Benchmark for SmSI (R-3m)

Density. Calculations give 5.32 g/cm³ with vdW-DF-cx, 5.25 g/cm³ with r2SCAN+rVV10, 5.27 g/cm³ with optB86b-vdW, 5.26 g/cm³ with rev-vdW-DF2 and 4.72 g/cm³ with DFT (PBE). In the lab it is 5.27 g/cm³ (rhombohedral, X-ray density).

Lattice constant c. Calculations give 32.1 Å with rev-vdW-DF2. In the lab it is 32.69 Å (rhombohedral, single crystal, X-ray diffraction).

Lattice constant a. Calculations give 4.58 Å with rev-vdW-DF2. Measurements give 4.54 Å (diffraction).